{"compound": "LaZn", "space_group": "#221", "experimental value": "volume = 26.37 Å³/atom (diffraction)", "method": "r²SCAN+rVV10", "average volume per atom [Å3/atom]": 26.0}